Calculated properties

antifluorite lithium oxide, (111) face, 21.4 Å film by HSE06@PBE → calculated band gap 4.32 eV; vs experiment: bulk Li2O (Fm-3m): band gap 8.0 eV
ordered HfNCl0.5Br0.5 [R3m, no. 160] by DFT (LDA) (remark: doubtful: it includes the strain energy of another functional's geometry) → energy of formation -2.15 eV/atom
wurtzite AlN [P63mc], (10-10) surface, 10.8 Å film by DFT (LDA) → ionization energy 5.94 eV; vs experiment: AlN (P63mc): ionisation energy 9.5 eV (air-exposed epitaxial film, unchanged after sputter and anneal, synchrotron ARUPS)
WZr4C5 [R-3m, no. 166] by DFT (LDA) → density of states within about 0.4 eV of the Fermi level 0.248 states/eV per atom
GaIn5P5Sb [P3m1, no. 156] by DFT-PBEsol → calculated gap between filled and empty levels 0.000 eV
Sb2SSeTe, point defect V_{Se}^{0} in a sheet, 35-atom cell by DFT-PBEsol → height between the outermost atoms 6.979 Å, mean outward shift of the defect site's first shell of neighbours -0.170 Å, largest shift of a host atom 0.405 Å
BeGeAs2 [P3m1], (11-20) surface, 9.5 Å film by DFT-PBE (remark: doubtful: it includes the strain energy of another functional's geometry) → surface energy 0.61 J/m2
paraguanajuatite (bismuth selenide), two-dimensional crystal, 3 layers by DFT (LDA) → calculated smallest direct gap 0.354 eV; vs experiment: Bi2Se3 (tetradymite-type, 2 quintuple layers, R-3m): optical gap 0.8 eV (few layers, film, 2 layers, optical absorption)
MgCdZn6O8 [Cm], P substituting for O (site 2 of 6), 1 in 16 by DFT-PBEsol → substitution energy 4.48 eV
AgAl6 [C2/m] by DFT-PBE → calculated band gap 0.00 eV
iron [Fm-3m, no. 225] by DFT-PBE (remark: doubtful) → density of states within about 0.2 eV of the Fermi level 1.606 states/eV per atom, mean Fermi velocity 3.768 10⁵ m/s
AlNbTiC [P-6m2, no. 187], point defect N_{C}, 12.5% N by LAK → density of states within about 0.4 eV of the Fermi level 0.331 states/eV per atom